Calculated properties

Formula & Space group & Case & Theory & Remark & Result & experiment \\
\hline
CdI2-type hafnium disulfide & - & [11-20] axis strained uniaxially by +1% & PET-OMat-S+D3(BJ) (machine-learned potential) & - & lowest zone-center optical phonon frequency (negative if imaginary) 140.9 cm^-1 & - \\
CoNi2Si6 & P-3m1 & - & GFN1-xTB (tight binding) & - & atomic volume 14.4 Å3/atom & - \\
InH$_{3}$ (indium trihydride) & Pm-3m & - & SevenNet-l3i5 (machine-learned potential) & - & formation energy from the elements 0.34 eV/atom & - \\
ordered RuGe$_{0.25}$Si$_{0.75}$ & R3 & - & GGA-PBEsol & - & formation energy from the elements -0.58 eV/atom & - \\
RbCa4AsO3 & P-6m2 & - & r²SCAN & - & atomic volume 24.5 Å3/atom & - \\
Ba2ScNbO6 & P4/mmm & +1% uniaxial strain along [110] & r²SCAN & - & strain energy 0.998 meV atom⁻¹; stress along the uniaxial loading direction (positive for tension) 2.535 GPa & - \\
Ga2TeSe & P-3m1 & -3.6% uniaxial strain along [0001], other dimensions held & PBE+D3(BJ) & - & mean distance to the closest neighbouring atom 2.502 Å; shortest bond length from Se to its first coordination sphere 2.519 Å; longest Se–neighbour distance in the first coordination sphere 2.519 Å & - \\
ZrMoN2 & P-6m2 & - & GGA-PBEsol & - & length of lattice vector a 2.937 Å; unit cell dimension c 5.821 Å; theoretical density 8.217 g cm⁻³; mean distance to the closest neighbouring atom 2.190 Å; shortest bond length from Zr to its first coordination sphere 2.332 Å; longest Zr–neighbour distance in the first coordination sphere 2.332 Å & - \\
PtSe & - & two-dimensional (2D) nanosheet, in the PtTe lattice & r²SCAN & - & WF 5.38 eV & - \\
SnSi$_{5}$Ge$_{6}$ & Pm & [100] axis strained uniaxially by -0.8% & GLLB-SC & - & orientationally averaged effective hole mass (harmonic average) 0.149 m_0 & - \\
CsKPtF$_{6}$ & F-43m & - & GGA-PBEsol & - & effective mass of electrons 2.28 m_0 & - \\
MgB2Cl8 & P-3m1 & on the lattice of MgB2Br8 & PBEsol+D3 & doubtful & effective mass of electrons 0.68 m_0 & - \\
TiSn3S7Se & P3m1 & - & LDA & doubtful: the gap is so narrow that the bands may be crossed or inverted & calculated direct band gap 0.230 eV & - \\
NbAlN$_{2}$ & P-3m1 & - & GGA-PBE & - & atomic volume 9.8 Å3/atom & - \\
C1 Mo1 N3 Nb3 & Pmm2 & - & PET-OMat-S (machine-learned potential) & - & formation energy from the elements -0.67 eV/atom & - \\
In4Ga2N3As3 & Cm & - & PET-MAD-S 1.6 (machine-learned potential) & without LO-TO splitting & maximum zone-center phonon frequency (no LO-TO splitting) 514 cm^-1 & - \\
Rh$_{2}$Cu & I4/mcm & - & GGA-PBE & - & density of states within about 0.2 eV of the Fermi energy 1.377 states/eV per atom; spin polarisation in the vicinity of the Fermi level -14.86 %; largest single-site spin moment (m$_{max}$) 0.810 μ_B & - \\
LiSrGaP$_{2}$ & I-4m2 & [110] axis strained uniaxially by -2% & GW (G₀W₀@PBE) & - & calculated bandgap 1.32 eV & - \\
Ti$_{3}$Co$_{3}$GeSi$_{2}$ & P-6 & - & BLYP & - & magnetization M 0.00 μB/atom & - \\
Zr2TiNiSi4 & Pm & - & GGA-PBE & - & lowest zone-center optical phonon frequency (negative if imaginary) 92.81 cm^-1 & - \\
GaP (gallium phosphide) & R-3m & +1% (11-20) biaxial strain & GGA-PBE & - & strain energy 1.963 meV atom⁻¹; mean in-plane normal stress in the tension-positive convention 1.625 GPa & - \\
SnReSe4 & P-6m2 & - & optB88-vdW & - & atomic volume 24.1 Å3/atom & - \\
ordered PbSn$_{0.5}$Ge$_{0.5}$S$_{3}$ & Amm2 & - & MACE-MPA-0 (machine-learned potential) & doubtful: it relaxed to a cell whose proportions differ from the given one's by over 8% & Voigt–Reuss–Hill shear modulus 7.54 GPa; E$_{Hill}$ 19.15 GPa; ν (Hill average) 0.270; aggregate compressional wave velocity V$_{P}$ 2.386 km/s; aggregate shear-wave velocity V$_{S}$ 1.340 km/s; elastic-constant Debye temperature T$_{D}$ 140.5 K & - \\
cubic SrHfO3 & Pm-3m & - & PW91 & - & calculated direct band gap 3.997 eV & SrHfO3 (Pnma): band gap 6.1 eV (film, spectroscopic ellipsometry) \\